Computed values

Fe$_{2}$PdAlC [No. 123]
functional: PBEsol
atomic volume: 11.4 Å3/atom

CuAl$_{8}$ [No. 139]
functional: HSE12s
atomic volume: 15.7 Å3/atom

C$_{10}$H$_{5}$Cl$_{2}$NO$_{2}$ [No. 2]
functional: PET-OMat-S+D3(BJ) (machine-learned potential)
atomic volume: 11.2 Å3/atom
measured: volume 11.82 Å³/atom (173 K, diffraction)

NbSe2 [P63mc], -1% uniaxial strain along [11-20]
functional: GFN1-xTB (tight binding)
remark: doubtful: it relaxed to a cell whose proportions differ from the given one's by over 8%
atomic volume: 17.6 Å3/atom
measured: unstrained NbSe2 (P-6m2): volume 21.56 Å³/atom (diffraction)